{"formula": "Tl3Al3Se5Te", "sg": "Cm, monoclinic", "xc": "PBE+D3(BJ)", "volume [Å³/atom]": 28.4}
{"formula": "LaNi2Si", "sg": "R-3m, rhombohedral", "xc": "PBEsol", "volume [Å³/atom]": 16.9, "measured": "volume = 17.63 Å³/atom (293 K, diffraction)"}
{"formula": "Ge2Se3S", "sg": "C2, monoclinic", "xc": "PET-OMat-S (machine-learned potential)", "volume [Å³/atom]": 28.9}
{"formula": "CdZnSe2", "sg": "R3m, rhombohedral", "xc": "Stillinger-Weber (force field)", "volume [Å³/atom]": 25.1}
{"formula": "Sr2TiSnO6", "sg": "I4/m", "xc": "PBE", "volume [Å³/atom]": 12.9}
{"formula": "rocksalt HfC", "sg": "Fm-3m, cubic", "xc": "LDA", "volume [Å³/atom]": 12.0}
{"formula": "cuprite-type Ag2O", "xc": "PBEsol", "volume [Å³/atom]": 17.3, "measured": "volume = 17.50 Å³/atom (diffraction)"}
{"formula": "Sc3InN4", "sg": "R-3m, rhombohedral", "xc": "PET-OMat-S (machine-learned potential)", "volume [Å³/atom]": 11.9}
{"formula": "Sc2GaAlS6", "sg": "Cm, monoclinic", "xc": "PBEsol", "volume [Å³/atom]": 19.2}
{"formula": "rhombohedral BiI3", "sg": "R-3, rhombohedral", "xc": "PBE+D3(BJ)", "volume [Å³/atom]": 42.2, "measured": "volume = 42.23 Å³/atom (diffraction)"}
{"formula": "TiZrGeSi3", "sg": "C222, orthorhombic", "xc": "PET-MAD-S 1.6 (machine-learned potential)", "volume [Å³/atom]": 15.8}
{"formula": "spinel Si3N4", "xc": "r²SCAN", "volume [Å³/atom]": 8.3, "measured": "Si3N4 (P63/m): volume = 10.40 Å³/atom (295 K, diffraction)"}
{"formula": "Mg2TiSiO6", "sg": "R3, rhombohedral", "xc": "PBE", "volume [Å³/atom]": 9.8}
{"formula": "In4AlSbAs4", "sg": "P1, triclinic", "xc": "PET-OMat-S (machine-learned potential)", "volume [Å³/atom]": 29.5}
{"formula": "Zn3SSe2", "sg": "P3m1", "xc": "PBE", "volume [Å³/atom]": 22.4}
{"formula": "SrPdPt4", "sg": "P-6m2, hexagonal", "xc": "MACE-MPA-0 (machine-learned potential)", "volume [Å³/atom]": 19.1}